crystal & symmetry & case & theory & result & experimental value \\
\hline
VIrRhCo & Pmmm & at 8 GPa & AM05 & DOS within ~0.2 eV of EF 0.594 states/eV per atom; ⟨vF⟩ 4.241 10⁵ m/s & - \\
Si2H7NS & Cc & +1.5% biaxial strain in the (001) plane & r2SCAN+rVV10 & unit-cell parameter a 6.262 Å; lattice constant b 10.67 Å; unit-cell parameter c 8.342 Å; crystal density 1.352 g/cm3; average nearest-neighbour interatomic distance 1.376 Å; shortest N–neighbor distance in the first coordination shell 1.028 Å & - \\
CaCd2P2 & #164 & - & DFT (LDA) & mean atomic volume 21 Å3/atom & volume = 22.28 Å³/atom (diffraction) \\
Cd5S6SeZn2 & #160 & -3% [0001] uniaxial strain & DFT-PBEsol & mean atomic volume 23 Å3/atom & - \\